Crystal	Space group	observed	Method	Remark	Formation energy per atom [eV atom⁻¹]
hafnium(IV) silicate (HfSiO4)	#216	HfSiO4 (I41/amd): formation enthalpy = -2050 kJ/mol, or -3.542 eV/atom (powder, 298 K, drop solution calorimetry)	PBEsol	-	-3.0
cadmium monosulfide (CdS)	#186	CdS (greenockite, P63mc): formation enthalpy = -161.9 kJ/mol (298.15 K)	PBE	-	-0.7
Li3Ni11As7	#6	-	PBE	-	-0.4
ScBN2	P-6m2	-	MACE-MPA-0 (machine-learned potential)	doubtful: it includes the strain energy of another functional's geometry	0.0
Pd4SiGe3	Pm	-	PBEsol	-	-0.5
HfMnB	#189	-	r2SCAN	doubtful: it includes the strain energy of another functional's geometry	-0.5
24R-carborundum	#160	SiC (3C, F-43m): formation enthalpy = -62.7 kJ/mol (298 K)	SCAN	doubtful: it includes the strain energy of another functional's geometry	-0.3
WHfS4	#187	-	rev-vdW-DF2	doubtful: it includes the strain energy of another functional's geometry	-1.2
Eu2Ag8As	Amm2	-	PBE+U	-	-0.2
Ag2CdSn	P3m1	-	r2SCAN+rVV10	doubtful: it includes the strain energy of another functional's geometry	0.1
In3AlGa2As6	#157	-	PBE+D4	-	-0.2
MnFe2Ni3	Pmma	-	PBE	-	0.0
Ge2SbInS5	#156	-	r2SCAN+rVV10+SOC	doubtful: it includes the strain energy of another functional's geometry	-0.4
Er5Ni2In	#140	-	PBE	-	-0.4
ordered Cd0.5Hg0.5Te	#115	-	RPBE	-	-0.3
Hf3MoN2	#44	-	PBEsol	doubtful: it includes the strain energy of another functional's geometry	-1.1
InHgO	#67	-	PBE	-	-0.1
PbCdSSe	#160	-	PBE	doubtful: it includes the strain energy of another functional's geometry	-0.5
TaPtSe4	#10	-	r2SCAN+rVV10	doubtful: it includes the strain energy of another functional's geometry	-0.6
strontium chromium rhenium oxide (Sr2CrReO6)	#225	-	PBEsol	doubtful	-2.3
Sn2GeSiO8	#12	-	SevenNet-l3i5 (machine-learned potential)	-	-1.8
K2RbScCl6	#225	-	r2SCAN	-	-2.3
CuZn4As3	P-6m2	-	PBE+D3(BJ)	doubtful: it includes the strain energy of another functional's geometry	0.1
ReSSe	#164	-	SCAN	doubtful: it includes the strain energy of another functional's geometry	-0.1
Ag2NiGeO4	Pmm2	-	vdW-DF2	doubtful: it includes the strain energy of another functional's geometry	-0.8
SnVS4	P-6m2	-	WC	doubtful: it includes the strain energy of another functional's geometry	-0.6
ordered ZnS0.5Se0.5	#156	-	PBE+D3	-	-0.8
MgHf2O5	#63	-	SevenNet-0+D3(BJ) (machine-learned potential)	-	-3.4
Mg2CdZnO4	#5	-	PBEsol	-	-2.0
TaTi2S4Se2	P-3m1	-	LDA	doubtful: it includes the strain energy of another functional's geometry	-1.3
Pb3Hf2SnO9	#8	-	revPBE	doubtful: it includes the strain energy of another functional's geometry	-2.0
Sc3RuC4	#71	-	r2SCAN	-	-0.7